Task: estimate the r²SCAN result for Al₂InN₃ [P6₃mc, No. 186] (no spin).
Answer: ΔHf -1.00 eV atom⁻¹

Task: estimate the r2SCAN+D4 result for HoSeBr [Pmmn].
Answer: ΔHf -2.18 eV atom⁻¹

Task: estimate the a learned potential, on slabs that it relaxed and DFT didn't result for Zr₅N₂ [C2/c, No. 15].
Answer: ⟨γ⟩_Wulff (MLIP-relaxed slabs, not DFT-relaxed) 2.24 J/m2, Wulff area fraction of the main facet family from slabs relaxed with a machine-learning potential but not with DFT 19 %, flatness of the Wulff construction from slabs optimized with a machine-learned interatomic potential and not with DFT 1.01, equilibrium crystal shape (ECS) elongation from MLFF-relaxed slabs without DFT relaxation 1.09 and sphericity of the equilibrium crystal shape from slabs relaxed with a machine-learning potential rather than DFT 0.96

Task: estimate the r²SCAN result for MgB [Cmcm, No. 63].
Answer: total magnetic moment per atom 0.00 μ_B/atom

Q: What does r²SCAN give for ZnSiAsP [I2₁2₁2₁, No. 24]?
A: The total magnetic moment per atom is 0.00 μ_B/atom.

Task: estimate the r2SCAN+rVV10 result for Al₃PdLu₃Ge₂ [P-62m, No. 189].
Answer: bulk modulus B 105 GPa

Q: What does r2SCAN+rVV10 give for cadmium tetraphosphide [P2₁/c, No. 14]?
A: The ΔHf is -0.14 eV atom⁻¹.

Q: What does r²SCAN give for the (0001) surface of Sc2Ta2C3 [R-3m]?
A: The non-dissociative NH₃ adsorption energy with the r2SCAN functional is -1.00 eV.

Task: estimate the r²SCAN result for Pt3Sn [Pmmn] (no spin).
Answer: cell volume per atom 16.4 Å³ per atom
Experimentally, Pt3Sn (Pm-3m) has a volume of 16.00 Å³/atom (diffraction).

Task: estimate the r²SCAN result for Mg₃TeSe₂ [Cc, No. 9].
Answer: bulk modulus B 45 GPa

Q: What does r²SCAN give for a (0001)-oriented surface of Al₂TbSi₂ [P-3m1, No. 164]?
A: The surface formation energy is 0.89 J/m2.

Task: estimate the r2SCANh result for Sr8Hf7TiN16 [C2/m].
Answer: cell volume per atom 14.0 Å³ per atom